Calculations on a (100) slab of intermetallic Sc2Pt2Ga (about 8 Å thick (on the ordered crystal's own axes), with Sn for the outermost Ga) with GGA-PBEsol yield a mean distance to the nearest neighbour of 2.624 Å, a height between the outermost atoms of 7.118 Å and a distance from a replaced site to the nearest atom of the rest of the film of 2.852 Å. Calculations on a neutral Mn-on-Ge antisite in TiMnCoGe (F-43m) (32-atom cell) with r²SCAN yield a mean outward shift of the defect site's first shell of neighbours of -0.019 Å and a largest shift of a host atom of 0.040 Å. Calculations on Zr2TiPd4Sb4 (I-42m) with PET-MAD-S 1.6 (machine-learned potential) yield a bulk modulus of 103 GPa. Calculations on Ag-site Cu (Cu_Ag) in strontium silver chromium selenide SrAgCrSe3 (P21/m, no. 11) (1 in 4) with B3LYP yield a computed widest gap near the Fermi level of 1.382 eV, a computed gap between filled and empty levels of 1.382 eV, a net spin moment of the cell of 12 μB and a largest spin moment on one atom of 3.112 μB. With r2SCAN+D3(BJ), we obtain for neutral Ti on the Pd site (Ti_Pd) in intermetallic Ti2Pd2GaBi (I-42d, no. 122) (24-atom cell) (remark: doubtful: the moment doesn't fit the electron count, so bands are partly filled on this k-mesh) a net spin moment of the cell of 4.332 μB and a largest spin moment on one atom of 1.235 μB. Calculations on the intermetallic Ta3Pd(100) surface (Cmmm, no. 65) (8.6 Å film) with HSE12s yield a work function of 4.01 eV. With TM, we obtain for Ge-site Si (Si_Ge) in barium magnesium silver germanide BaMg2AgGe (I4mm, no. 107) (1 in 5) a density of states within about 0.4 eV of the Fermi level of 0.457 states/eV per atom. With HSE, we obtain for Sn-site Ga (Ga_Sn) (9-fold site) in intermetallic Ca3Ni2Sn4 (C2/m, no. 12) (1 in 16) a substitution energy of -0.02 eV. With r²SCAN, we obtain for Sc2ZrCoCu2Al3 (Amm2) a lattice constant a of 3.966 Å, a lattice constant b of 11.40 Å, a lattice constant c of 6.485 Å, a density of 5.078 g/cm³, a mean distance to the nearest neighbour of 2.565 Å and a mean distance from Sc to its 15 nearest neighbours of 3.059 Å. With PET-OMat-S (machine-learned potential), we obtain for Hf-site Nb (Nb_Hf) in hafnium cobalt silicide HfCoSi (Pnma, no. 62) (1 in 8) a substitution energy of 0.47 eV. Calculations on P-site Cr (Cr_P) in silver thiophosphate (Ag3PS4) (Pmn21, no. 31) (1 in 4) with HSE (remark: doubtful: it includes the strain energy of another functional's geometry) yield a substitution energy of 0.87 eV. Calculations on the lanthanum niobium silicide LaNbSi3 (P63/mmc, no. 194) with GGA-PBEsol yield a density of states within about 0.4 eV of the Fermi level of 0.421 states/eV per atom. Calculations on the intermetallic Ti4Mo3(110) surface (C2/m, no. 12) (8.0 Å film) with MS-PBEl (remark: doubtful: it includes the strain energy of another functional's geometry) yield a surface energy of 2.33 J/m². Calculations on an atomically thin sheet of MnAs2F12 (P-1, no. 2) (2 layers) with HSE yield a computed band gap of 5.20 eV. With BEEF-vdW, we obtain for the intermetallic Cu2Sn3(0001) surface (P63/mmc, no. 194) (6.3 Å film) a work function of 4.20 eV. With GGA-PBEsol, we obtain for a (100) slab of intermetallic Nb3W4Mo4 (about 14 Å thick (on the ordered crystal's own axes), with Ta for the outermost W) a mean distance to the nearest neighbour of 2.712 Å, a height between the outermost atoms of 12.85 Å and a distance from a replaced site to the nearest atom of the rest of the film of 2.676 Å. With GGA-PBEsol, we obtain for the tantalum tungsten carbide Ta3WC3 (R3m, no. 160) (remark: without LO-TO splitting) a highest zone-center phonon of 704 cm⁻¹. With r²SCAN, we obtain for a (100) slab of vanadium germanide V5Ge (Cmmm, no. 65) (4.1 Å film) a mean distance to the nearest neighbour of 2.439 Å, a distance between the film's outermost nuclei of 2.317 Å and a shortest distance between two atoms of 2.380 Å. Calculations on intermetallic Ta5W4Cu (P4/mmm, no. 123) with EAM (force field) yield a volume of 16.4 Å³ per atom. Calculations on neutral Ag on the Mg site (Ag_Mg) in intermetallic MgAg5Zn2 (I4/mcm, no. 140) (32-atom cell) with r2SCAN+SOC yield a density of states within about 0.4 eV of the Fermi level of 0.262 states/eV per atom. Calculations on a (010) film of Zr2PtGe (about 8 Å thick (on the ordered crystal's own axes), with Ag for the outermost Pt) with HSE yield a computed band gap of 0.00 eV. Calculations on intermetallic Ag3Sn (Cmcm, no. 63) with PET-OMat-S (machine-learned potential) yield a volume of 19.9 Å³ per atom. Experimentally, Ag3Sn (Pmmn) has a volume of 18.49 Å³/atom (diffraction). Calculations on the intermetallic Ti2In3(100) surface (P4/m, no. 83) (10.1 Å film) with r2SCAN+SOC yield a density of states within about 0.2 eV of the Fermi level of 0.808 states/eV per atom. Calculations on a (10-10) slab of calcium gold antimonide CaAuSb (about 8 Å thick, with Hg for the outermost Au) with GGA-PBEsol yield a mean distance to the nearest neighbour of 2.961 Å, a height between the outermost atoms of 7.662 Å and a distance from a replaced site to the nearest atom of the rest of the film of 3.251 Å.